First-principles data

## cubic Co<sub>2</sub>FeAl [Fm-3m, cubic]
DFT-LDA results
density of electronic states g(E) within roughly 0.2 eV on either side of the Fermi level: 0.384 states/eV per atom
average v<sub>F</sub>: 4.710 10⁵ m/s
spin polarization near the Fermi level: 19.69 %
maximum local spin moment: 2.632 μB
experiment: CoFe0.5Al0.5 (Pm-3m): ordered moment = 2.68 μB (film, 10 nm, for Fe, 300 K, XMCD sum rules)

## monoclinic AlIn<sub>3</sub>Ga<sub>2</sub>As<sub>2</sub>P<sub>4</sub> [C2, monoclinic]
DFT (PBEsol) results
hardness (Vickers, empirical estimate): 5.545 GPa
polycrystalline longitudinal sound velocity: 5.090 km/s
shear sound speed (polycrystalline): 2.819 km/s
elastic Debye temperature θ<sub>D</sub>: 326.5 K

## orthorhombic Sn<sub>2</sub>GeSiO<sub>8</sub> [Cmm2, orthorhombic]
HISS results
theoretical electronic band gap: 4.7 eV

## trigonal InGeTe<sub>3</sub> [P-31m, trigonal]
rVV10 results
G<sub>H</sub>: 13.17 GPa
VRH Young's modulus: 33.96 GPa
C11: 64.33 GPa
C12: 23.33 GPa
C13: 13.64 GPa
C33: 31.32 GPa

## BaPb2N2 [P-3m1], on the lattice of BaCd2N2
r2SCAN meta-GGA results
frequency of the lowest Γ-point optical mode (negative values denote imaginary frequencies): 91.90 cm^-1

## tetragonal Ti<sub>2</sub>MoAl [P4/mmm, tetragonal]
DFT (PBEsol) results
density of electronic states g(E) within roughly 0.2 eV on either side of the Fermi level: 0.660 states/eV per atom
average v<sub>F</sub>: 3.559 10⁵ m/s
G<sub>H</sub>: 61.93 GPa
VRH Young's modulus: 162.8 GPa
C11: 241.1 GPa
C12: 113.1 GPa

## cubic ScAg<sub>2</sub>Zn [Fm-3m, cubic]
r2SCAN meta-GGA results
theoretical density: 7.782 g cm⁻³
average distance from each atom to its closest neighbor: 2.827 Å
lattice parameter a: 6.529 Å
average Ag-site bond length (8 nearest neighbors): 2.827 Å

## rhombohedral BaLa<sub>2</sub>HfO<sub>6</sub> [R3, rhombohedral]
r2SCAN meta-GGA results
C13: 67.37 GPa
C33: 109.9 GPa
C44: 35.39 GPa
ν<sub>VRH</sub>: 0.338
polycrystalline longitudinal sound velocity: 4.825 km/s
shear sound speed (polycrystalline): 2.389 km/s

## monoclinic CuInSSe [Cc, monoclinic]
DFT (PBEsol) results
formation energy per atom: -0.5 eV atom⁻¹

## orthorhombic Ca<sub>2</sub>PF [Pmmn, orthorhombic], +3% equibiaxial strain in (001)
rVV10 results
strain energy per atom: 11.39 meV per atom
mean in-plane stress σ<sub>∥</sub> (positive = tensile): 2.764 GPa

## monoclinic Ca<sub>2</sub>SnF<sub>8</sub> [C2/m, monoclinic], sheared by +0.75% between the [010] and [001] axes
HSE06 hybrid DFT results
theoretical E<sub>g</sub>^dir: 7.080 eV

## monoclinic Ag<sub>2</sub>HgSnSTe<sub>3</sub> [Cm, monoclinic], at 6 gigapascals
DFT (PBEsol) results
lattice parameter a: 8.462 Å
b-axis lattice constant: 8.729 Å
lattice parameter c: 7.085 Å
theoretical density: 7.564 g cm⁻³
average distance from each atom to its closest neighbor: 2.529 Å
shortest S–neighbor distance in the first coordination shell: 2.389 Å